PbFCl-type CaHBr | rev-vdW-DF2 | volume: 19.3 Å³ per atom [experiment: volume 19.62 Å³/atom (diffraction)]
Dy2Ga2As (space group P6_3/mmc) | r2SCAN meta-GGA | volume: 22.1 Å³ per atom
TlSb3O4I2 (space group Amm2) | r2SCAN meta-GGA | volume: 22.5 Å³ per atom
B4P4N4Se3 (space group C2/m) | r2SCAN meta-GGA | volume: 21.2 Å³ per atom
Dy3Hg2CdSn2 (space group Cmcm) | r2SCAN meta-GGA | volume: 24.8 Å³ per atom
Sr2ErGa2 (space group P4/mbm) | r2SCAN meta-GGA | volume: 30.5 Å³ per atom
KNbN2 (space group I-42d) | r2SCAN meta-GGA | volume: 18.3 Å³ per atom
Ba5CdSb2 (space group I4/mcm) | r²SCAN+rVV10 | volume: 39.8 Å³ per atom